Simulation summary

LAK gives BAl3N2P2 [P3m1] a mean density of states in a window of roughly ±0.2 eV centred on EF of 0.098 states/eV per atom.
r2SCAN+D3(BJ)-ATM predicts that IrSnSe4 [P2/m] (on the lattice of IrSnS4) has a mean density of states in a window of roughly ±0.2 eV centred on EF of 0.308 states/eV per atom.
vdW-DF3-opt1 predicts that PtPdSi [P4/nmm] has a mean density of states in a window of roughly ±0.2 eV centred on EF of 0.189 states/eV per atom.
MS2 gives VNi7Ge2 [I4/mmm] (at 2 GPa) a mean density of states in a window of roughly ±0.2 eV centred on EF of 0.446 states/eV per atom.
mTASK predicts that CHf3Si [No. 63] (-1.6% (001) biaxial strain) has a mean density of states in a window of roughly ±0.2 eV centred on EF of 0.435 states/eV per atom.
DFT (PBEsol) gives lanthanum ferrite (LaFeO3) [No. 167] a mean density of states in a window of roughly ±0.2 eV centred on EF of 0.550 states/eV per atom, a spin polarization near the Fermi level of -64.03 % and a maximum local spin moment of 2.593 Bohr magnetons. As measured, LaFeO3 (orthorhombic perovskite, Pnma) has an ordered moment of 4.6 μB (for Fe).
sX-LDA gives InSc2Te [No. 194] (lattice fixed to that of Sc2InSe) a mean density of states in a window of roughly ±0.2 eV centred on EF of 0.498 states/eV per atom.
WC gives SnAl2GeP4 [Fmm2] a mean density of states in a window of roughly ±0.2 eV centred on EF of 0.176 states/eV per atom.